{"formula": "Ca₂Ag₃In", "sg": "Cm, no. 8", "xc": "GAM", "volume [Å³ per atom]": 26.6}
{"formula": "tungsten phosphide (WP)", "sg": "I4₁md, no. 109", "xc": "PET-OMAD-S (machine-learned potential)", "volume [Å³ per atom]": 14.3, "measured": "WP (Pnma): volume 14.39 Å³/atom (diffraction)"}
{"formula": "K3Br2Cl", "sg": "Cmcm", "xc": "DFT (LDA)", "remark": "doubtful: it includes the strain energy of another functional's geometry", "formation energy [eV per atom]": -2.00}
{"formula": "HfZrSi₂As₂", "sg": "P4mm, no. 99", "xc": "DFT-r2SCAN", "density [g/cm³]": 7.359, "mean distance to the nearest neighbour [Å]": 2.673, "lattice constant a [Å]": 3.598, "lattice constant c [Å]": 8.290, "mean distance from the Si site to its 8 nearest neighbours [Å]": 2.688}
{"formula": "WP₄", "sg": "C2/m, no. 12", "xc": "HISS", "calculated band gap [eV]": 0.00}
{"formula": "BaCaZnIn", "sg": "F4̄3m, no. 216", "xc": "vdW-DF-cx", "formation energy [eV per atom]": -0.32}
{"formula": "gamma-TiCu", "sg": "P4/nmm, no. 129", "xc": "DFT-HSE06", "density of states within about 0.2 eV of the Fermi level [states/eV per atom]": 0.438, "mean Fermi velocity [10⁵ m/s]": 4.822}
{"formula": "ilmenite-type nickel titanate", "case": "+1.5% [11̄00] uniaxial strain", "xc": "DFT-PBEsol", "remark": "not the ground state", "lowest optical phonon at the zone centre (negative if imaginary) [cm⁻¹]": 193.0}